Calculated properties

TlHSe (I4mm) by vdW-DF2 => calculated band gap 1.33 eV
HfNbMo2C4 (Cmmm) by PET-MAD-S 1.6 (machine-learned potential) => shear modulus (Hill average) 132.0 GPa, Young's modulus (Hill average) 342.0 GPa, Poisson's ratio (Hill average) 0.296, longitudinal speed of sound in a polycrystal 6.864 km/s, transverse speed of sound in a polycrystal 3.697 km/s, elastic Debye temperature 552.7 K
BaF2 (P63/mmc) by r2SCAN meta-GGA => volume 16.8 Å³ per atom [observed: BaF2 (Fm-3m): volume 19.86 Å³/atom (diffraction)]
InGeCrF6 (P3) by LDA+U+SOC => net magnetic moment 0.33 μB per atom
ordered Al0.5Ga0.5P (Pmn21) by DFT-LDA => energy of mixing from AlP and GaP in the P42/mnm structure 3.643 meV/atom
Y6NbSe12 (R-3) by r2SCAN meta-GGA (remark: without LO-TO splitting) => highest zone-center phonon frequency 235 cm⁻¹
FeCo2AlC (P4/mmm), biaxially strained by +2% in the (100) plane by PBEsol+DMFT => calculated band gap 0.00 eV
ordered GaP0.2As0.2Sb0.6 (R3m), biaxially strained by +0.8% in the (10-10) plane by r2SCAN meta-GGA => lattice constant c 51.62 Å, density 5.207 g/cm³, mean distance to the nearest neighbour 2.512 Å, shortest distance from P to its first shell of neighbours 2.371 Å, longest distance from P to its first shell of neighbours 2.519 Å, strain normal to the (10-10) plane -0.549 %
La2Cu (I4/mcm) by r2SCAN meta-GGA => density of states within about 0.2 eV of the Fermi level 1.158 states/eV per atom, Drude plasma energy (mean over directions) 3.221 eV, Drude plasma energy (in the basal plane) 3.071 eV, Drude plasma energy (along c) 3.501 eV, resistivity times mean free path, ρλ (mean over directions) 15.04 10⁻¹⁶ Ω m², resistivity times mean free path, ρλ (in the basal plane) 16.04 10⁻¹⁶ Ω m²
Ni6AgSb (P-6m2) by SevenNet-l3i5 (machine-learned potential) => volume 12.7 Å³ per atom
stannite Ag2ZnSnS4, biaxially strained by +1% in the (110) plane by DFT-LDA => lowest optical phonon at the zone centre (negative if imaginary) 47.93 cm⁻¹
CsYTe2 (P-3m1) by SCAN+rVV10 => mean electron effective mass 0.48 electron masses
Zr2CrFe3 (R-3m) by SevenNet-0 (machine-learned potential) (remark: not the ground state) => volume 14.6 Å³ per atom
rock salt TiC by MACE-MPA-0 (machine-learned potential) => volume 10.2 Å³ per atom [observed: volume 10.13 Å³/atom (diffraction)]
Hf2ZrCuN (P4/mmm) by r²SCAN+SOC => density of states within about 0.2 eV of the Fermi level 0.423 states/eV per atom
Al2Pd3Zn (P4/mmm), in the unit cell of Mg2Pd3Zn by DFT (PBEsol) (remark: without LO-TO splitting) => highest zone-center phonon frequency 269 cm⁻¹
IrRhPt10 (I4/mmm), biaxially strained by +1.5% in the (001) plane by PET-OMAD-S (machine-learned potential) => energy relative to the unstrained cell 4.856 meV/atom, mean in-plane stress, positive in tension 3.344 GPa
ordered Hg0.25Zn0.75S0.5Te0.5 (R3m) by vdW-DF-cx => formation energy -0.48 eV per atom
rhombohedral KNbO3 by r²SCAN+D3(BJ)-ATM => calculated band gap 2.69 eV
CaPtAs (P-6m2) by r2SCAN meta-GGA => volume 21.3 Å³ per atom
ordered In0.5Ga1.5Te5 (Cm) by rVV10 (remark: doubtful) => mean electron effective mass 0.17 electron masses
half-Heusler ScPdBi by r2SCAN meta-GGA => volume 22.6 Å³ per atom
β-cristobalite SiO2 (I-42d), +1% uniaxial strain parallel to [110] by r2SCAN meta-GGA => energy relative to the unstrained cell 0.099 meV/atom, uniaxial stress, positive in tension 0.505 GPa
CaMnS2O8 (C2/m) by HSE06 hybrid DFT => calculated band gap 5.95 eV